DFT results

According to r²SCAN, a (001) slab of zinc monosulfide in P42/mnm (15.2 Å film) has a nearest-neighbor distance averaged over all atoms of 2.277 Å, a geometric slab thickness excluding atomic radii of 13.69 Å and a shortest nearest-neighbor distance of 2.231 Å. According to MACE-MPA-0 (machine-learned potential), the (11-20) surface of Pd2BiSb in P-6m2 (10.5 Å film) has a surface energy of 0.67 J m⁻². According to PBE, the (100) surface of Ru2PAs in Pmn21 (8.0 Å film) has a near-Fermi-level density of states (DOS, window half-width ≈ 0.2 eV) of 0.642 states/eV per atom. According to PET-OMAD-S (machine-learned potential), a (10-10) slab of ScRuGe in P-62m (5.9 Å film) has a surface energy of 2.12 J m⁻². According to PBEsol, ZrTi3N4 in Pm-3m has a near-Fermi-level density of states (DOS, window half-width ≈ 0.4 eV) of 0.412 states/eV per atom. At the PBEsol level, MgCu4Sn-type MgGdNi4 shows a lattice parameter along the a axis of 6.920 Å. In the lab, it shows a = 7.037 Å (powder X-ray diffraction). At the PBE level, a (001) slab of Na4OBr2 in I4/mmm (7.3 Å film) shows an E_vac − E_CBM of 1.72 eV. According to PBEsol, MnFe2Si in Fm-3m has a near-Fermi-level density of states (DOS, window half-width ≈ 0.2 eV) of 0.980 states/eV per atom, an average vF of 1.345 10⁵ m/s, a spin polarization near the Fermi level of 97.36 % and a largest atomic spin magnetic moment of 2.308 Bohr magnetons.